First-principles data

Experimentally, Zr2La2O7 (Fd-3m) has a formation enthalpy of -4102 kJ/mol (powder, 298 K, high-temperature oxide melt drop solution calorimetry). According to revTPSS, pyrochlore-type Zr₂La₂O₇ has a formation energy from the elements of -3.5 eV atom⁻¹.
In the lab, Al2MnO4 (Fd-3m) shows an ordered moment of 3.58 μB (spinel, for Mn, 4.2 K, tetrahedral site, inversion 0.042, not corrected for inversion, neutron diffraction). According to LAK, Al₂MnO₄ spinel [Fd-3m] has a spin contribution to the Mn magnetic moment of 4.00 μ_B.
In experiments on Al6BeO10 (phase not stated), the formation enthalpy is -1344.9 kcal/mol (298 K). According to r2SCAN+D3, Al₆BeO₁₀ [P2₁/c] has a formation energy from the elements of -3.3 eV atom⁻¹.
Experiment gives Cs2SO4 (Pnma) a formation enthalpy of -1443 kJ/mol (298 K). At the BEEF-vdW, with its ensemble's spread level, Cs2SO4 [Pnma] shows a formation energy from the elements of -1.9 eV atom⁻¹.
When CaCl2 (Pnnm) is measured, the formation enthalpy is -795.7 kJ/mol (298 K, experimental value from the JANAF tables). At the r²SCAN level, orthorhombic CaCl₂ [Pnnm] shows a formation energy from the elements of -2.7 eV atom⁻¹.
Experiment gives MoO3 (orthorhombic alpha-MoO3, Pnma) a smallest direct gap of 3.2 eV (nanostructure, diffuse reflectance spectroscopy). According to rev-vdW-DF2, molybdite (MoO₃) has a theoretical minimum direct band gap of 2.68 eV.
Experiment gives AgSbO3 (Fd-3m) an optical gap of 2.3 eV (at room temperature, by spectroscopic ellipsometry, on a polished pressed pellet). At the mTASK level, AgSbO3 [Fd-3m] (on the r2SCAN structure) shows a theoretical bandgap energy of 1.8 eV.
According to optB86b-vdW, orthorhombic OsB2 [Pmmn] has a C33 of 760 GPa, a C44 of 193 GPa and a C66 of 191 GPa.